DFT results

r2SCAN gives hexagonal Al0.67Sc0.33N (layered, basal planes fixed flat) with site occupancies of 8.33% Be (cation) and 8.33% O (anion) (cell and ions relaxed to zero stress, single Al28Sc16Be4N44O4 SQS cell) (remark: not checked against measurements) an a of 3.392 angstrom and a c-axis lattice constant of 4.341 angstrom.
RPBE predicts that MoSi2 (I4/mmm) (C11b structure, at a fixed hydrostatic pressure of 4 GPa) has a lattice constant a of 3.207 angstrom and a c lattice constant of 7.855 angstrom. In experiments on MoSi2 (tetragonal, I4/mmm) at ambient pressure, a = 3.2, c = 7.88 Å.
r2SCAN gives bcc Na a lattice constant a of 4.222 angstrom. When it is measured, a = 4.28 Å.
LDA predicts that HfO2 in space group Pca2₁ (No. 29) ((111) film, equibiaxial strain -2% (tensile positive)) (remark: not checked against measurements) has an a of 5.136 angstrom, a cell parameter b of 4.941 angstrom and a c-axis lattice constant of 4.965 angstrom.
PBEsol gives Si-doped wurtzite GaN with Si on 12.5% of cation sites and charge-compensating vacancies on 4.17% of cation sites (cell and ions relaxed to zero stress, single Ga40Si6N48 SQS cell) (remark: not checked against measurements) an a of 3.154 angstrom and a c-axis lattice constant of 5.132 angstrom.
r2SCAN+rVV10 gives wurtzite Al0.83Sc0.17N alloyed with In at 16.7% of the cation sites (cell and ions relaxed to zero stress, single Al32Sc8In8N48 SQS cell) (remark: not checked against measurements) an a of 3.244 angstrom and a c-axis lattice constant of 5.144 angstrom.
r2SCAN predicts that YPt2Si2 (P4/nmm) has a lattice constant a of 4.174 angstrom and a c lattice constant of 9.845 angstrom.
r2SCAN gives wurtzite-structure AlN containing 12.5 at.% magnesium and 12.5 at.% tin relative to total cations (cell and ions relaxed to zero stress, single Al36Mg6Sn6N48 SQS cell) (remark: not checked against measurements) an a of 3.189 angstrom and a c-axis lattice constant of 5.094 angstrom.
r2SCAN gives wurtzite GaN alloyed with Sc at 58.3% of the cation sites (cell and ions relaxed to zero stress, single Sc28Ga20N48 SQS cell) an a of 3.450 angstrom and a c-axis lattice constant of 4.981 angstrom.
r2SCAN gives h-BN-like GaN with 50% Sc substitution on the cation sublattice, layers constrained to be planar (lattice-matched in plane to wurtzite (0001), biaxially strained by -2%, one SQS supercell (Ga24Sc24N48)) (remark: not checked against measurements) an a of 3.316 angstrom and a c-axis lattice constant of 4.875 angstrom.
r2SCAN predicts that polar orthorhombic (Pca21) HfO2 with Ca on 3.12% of the cation sites and compensating vacancies on 1.56% of the O sites ((111) film at -2% biaxial strain, one quasi-random Hf31CaO63 cell) (remark: not checked against measurements) has an a of 5.204 angstrom, a cell parameter b of 5.001 angstrom and a c-axis lattice constant of 5.048 angstrom.
PBEsol gives wurtzite-structure ZnO containing 4.17 at.% lithium and 4.17 at.% scandium relative to total cations (cell and ions relaxed to zero stress, single Zn44Li2Sc2O48 SQS cell) (remark: not checked against measurements) an a of 3.237 angstrom and a c-axis lattice constant of 5.200 angstrom.
r2SCAN gives TlCu2Se2 (I4/mmm) a lattice constant a of 3.854 angstrom and a c lattice constant of 14.321 angstrom. Experiment gives it a = 3.857, c = 14.041 Å (300 K, powder X-ray diffraction).
HSE06 predicts that wurtzite-structure GaN containing 4.17 at.% strontium and 4.17 at.% hafnium relative to total cations (cell and ions relaxed to zero stress, single Ga44Sr2Hf2N48 SQS cell) (remark: not checked against measurements) has an a of 3.235 angstrom and a c-axis lattice constant of 5.221 angstrom.
r2SCAN gives AlN in the NaCl (B1) structure containing 41.7% chromium on the metal sites (cell and ions relaxed to zero stress, single Al28Cr20N48 SQS cell) (remark: not checked against measurements; an electronic state is unsure) an a of 4.104 angstrom.
r2SCAN predicts that wurtzite-structure AlN containing 16.7 at.% magnesium and 16.7 at.% titanium relative to total cations ((0001) thin film under -2% biaxial strain, one quasirandom Al32Mg8Ti8N48 supercell) (remark: not checked against measurements) has an a of 3.126 angstrom and a c-axis lattice constant of 5.100 angstrom.
r2SCAN gives CaCu2Ge2 (I4/mmm) a lattice constant a of 4.1166 angstrom and a c lattice constant of 10.1636 angstrom. As measured, it has a = 4.14, c = 10.23 Å.
r2SCAN gives zinc blende AlN with Hf on 8.33% of the cation sites and C on 8.33% of the anion sites (stress-free, one quasi-random Al44Hf4C4N44 cell) (remark: not checked against measurements) an a of 4.434 angstrom.
r2SCAN+rVV10 gives Si-doped wurtzite GaN with Si on 6.25% of cation sites and charge-compensating vacancies on 2.08% of cation sites (cell and ions relaxed to zero stress, single Ga44Si3N48 SQS cell) (remark: not checked against measurements) an a of 3.161 angstrom and a c-axis lattice constant of 5.154 angstrom.
RPBE predicts that LuNi2Si2 (I4/mmm) has a lattice constant a of 3.9474 angstrom and a c lattice constant of 9.5914 angstrom.
r2SCAN gives layer-ordered Sc-substituted AlN (layered hexagonal, no buckling allowed, 41.7 cation% Sc in total, all in alternate basal planes) (no external stress, supercell composition Al28Sc20N48) an a of 3.485 angstrom and a c-axis lattice constant of 4.314 angstrom.
PBEsol predicts that gadolinium-doped Hf0.5Zr0.5O2 in the polar Pca2_1 phase, Gd on 12.5% of cation sites with compensating V_O on 3.12% of O sites ((001) thin film under -2% biaxial strain, one quasirandom Hf14Zr14Gd4O62 supercell) (remark: not checked against measurements) has an a of 5.152 angstrom, a cell parameter b of 4.979 angstrom and a c-axis lattice constant of 5.201 angstrom.
LDA gives anatase TiO2 with 2 Y for Ti and 2 F for O in 8 formula units (lowest arrangement found, stress-free, space group P-1, the ideal anatase cell's axes a ≤ b) (remark: not checked against measurements; the anatase cell is partly reconstructed) a lattice constant a of 3.608 angstrom, a unit-cell edge length b of 3.719 angstrom, a c lattice parameter of 10.693 angstrom, a volume per f.u. of 35.37 Å3 and a maximum deviation of the cell angles from 90° of 9.6 degrees.
LDA predicts that rock-salt GaN co-doped with 25 at.% Mg and 25 at.% Hf (cation basis) (cell and ions relaxed to zero stress, single Ga24Mg12Hf12N48 SQS cell) (remark: not checked against measurements) has an a of 4.313 angstrom.
PBEsol predicts that wurtzite-structure ZnO containing 16.7 at.% lithium and 16.7 at.% scandium relative to total cations (cell and ions relaxed to zero stress, single Zn32Li8Sc8O48 SQS cell) (remark: not checked against measurements) has an a of 3.297 angstrom and a c-axis lattice constant of 4.985 angstrom.
PBEsol predicts that h-BN-like ZnO with 16.7% Mg substitution on the cation sublattice, layers constrained to be planar (cell and ions relaxed to zero stress, single Zn40Mg8O48 SQS cell) (remark: not checked against measurements) has an a of 3.427 angstrom and a c-axis lattice constant of 4.424 angstrom.
r2SCAN predicts that Li2BaSi (Pmmn) (lattice constants a < c < b) has a lattice constant a of 4.665 angstrom, a cell parameter along the b axis of 6.727 angstrom and a c lattice constant of 6.310 angstrom. Experimentally, it has a = 6.74, b = 4.682, c = 6.265 Å (295 K, X-ray diffraction, on the paper's own axes).
LDA predicts that perovskite BaZrO3 ((001) film at -3% biaxial strain, space group I4/mcm, pseudocubic axes a ≤ b) (remark: not checked against measurements) has a lattice constant a of 4.021 angstrom, a unit-cell edge length b of 4.021 angstrom, a c lattice parameter of 4.241 angstrom, a volume per f.u. of 68.59 Å3 and an average cation–anion–cation bond angle between linked octahedra of 166.6 degrees.
r2SCAN predicts that Ni2Ta9S6 (P-62m) has a lattice constant a of 10.144 angstrom and a c lattice constant of 3.388 angstrom. Experiment gives Ni2Ta9S6 (P-62m) a = 10.134, c = 3.37 Å.
PBEsol gives Mg/Ta co-doped zinc-blende AlN (33.3% Mg and 16.7% Ta, as fractions of cation sites) (cell and ions relaxed to zero stress, single Al24Mg16Ta8N48 SQS cell) (remark: not checked against measurements) an a of 4.561 angstrom.
r2SCAN+rVV10 gives anatase-phase TiO2 in which 1 Al and 1 Ta replace Ti atoms in a cell of 16 formula units (lowest-energy configuration found, zero stress, space group Pmm2, ideal anatase axes a ≤ b) (remark: not checked against measurements) a lattice constant a of 3.773 angstrom, a unit-cell edge length b of 3.775 angstrom, a c lattice parameter of 9.537 angstrom and a volume per f.u. of 33.97 Å3.
PBEsol gives rutile TiO2 with 4 Y for Ti and 2 O vacancies in 8 formula units (lowest arrangement found, stress-free, space group P1, the ideal rutile cell's axes a ≤ b) (remark: not checked against measurements; the rutile cell is probably only metastable) a lattice constant a of 4.479 angstrom, a unit-cell edge length b of 4.984 angstrom, a c lattice parameter of 3.408 angstrom, a volume per f.u. of 37.39 Å3 and a maximum deviation of the cell angles from 90° of 10.5 degrees.